Simulation summary

* MoTa₂Ge₂Si₄(001) (C2), 6.6 Å film: PBEsol surface energy 2.2 J/m2
* In6Ga2As7Sb (Cm): r2SCAN lattice constant a 7.421 Å, lattice constant b 4.284 Å, lattice constant c 28.18 Å
* Cu₂CsCl₂I (P2₁/m), neutral iodine interstitial, 24-atom cell, from the pure elements: PBEsol formation energy 1.2 eV
* Mo₃Ti(010) (Cmmm), 6.7 Å film: LDA density of states within about 0.2 eV of the Fermi level 1.291 states/eV per atom
* Sn₂GeSi₁₁ (Cm), neutral silicon monovacancy (site 7 of 11), 42-atom cell: HSE06 calculated gap between filled and empty levels 0.000 eV
* GaInNb₄B₂ (P6̄m2), neutral boron monovacancy, 32-atom cell, from the pure elements: r2SCAN formation energy 3.3 eV
* Sr4ZnIn3 (P4/mmm), (110) surface, 8.3 Å film: r2SCAN mean distance to the nearest neighbour 3.410 Å, distance between the film's outermost nuclei 5.892 Å, shortest distance between two atoms 3.213 Å
* W₃NbSSe₇ (Pm), neutral selenium monovacancy (site 2 of 7), 24-atom cell, from the pure elements: PET-OMAD-S (machine-learned potential) (remark: doubtful: it includes the strain energy of another functional's geometry) formation energy 3.4 eV
* Ga₄YSr(100) (I4̄m2), 4.2 Å film: HSE06 (remark: doubtful: it includes the strain energy of another functional's geometry) surface energy 1.0 J/m2
* ScTiAl6 (P4/mmm), Ga substituting for Al (next to 8 Al, 2 Sc and 2 Ti), 1 in 24: r2SCAN-L (remark: doubtful: it includes the strain energy of another functional's geometry) substitution energy 0.1 eV
* InTa₄C₂P (P6̄m2), neutral tantalum monovacancy (site 2 of 2), 32-atom cell: r2SCAN mean outward shift of the defect site's first shell of neighbours -0.002 Å, largest shift of a host atom 0.088 Å
* SrMg2Ir2, (100) film, about 11 Å thick (on the ordered crystal's own axes), with Co for the outermost Ir: HISS magnetic moment 0.3 μB/atom
* CaTa₂O₆ (calcium metatantalate) (C2/m): HSE06 volume 14 Å³/atom [experimental value: CaTa2O6 (Pnma): volume 12.41 Å³/atom (diffraction)]
* AuSr₄N₂I (R3̄m), neutral strontium monovacancy (site 2 of 2), 32-atom cell: HISS (remark: doubtful) calculated widest gap near the Fermi level 0.547 eV
* Mo3Ru2Ni (P-6m2): HISS density of states within about 0.2 eV of the Fermi level 0.570 states/eV per atom
* V₂Ti₃ZrSi₆ (Pm), neutral titanium monovacancy (next to 8 Si, 2 Ti and 2 V), 24-atom cell: r2SCAN+SOC density of states within about 0.4 eV of the Fermi level 0.620 states/eV per atom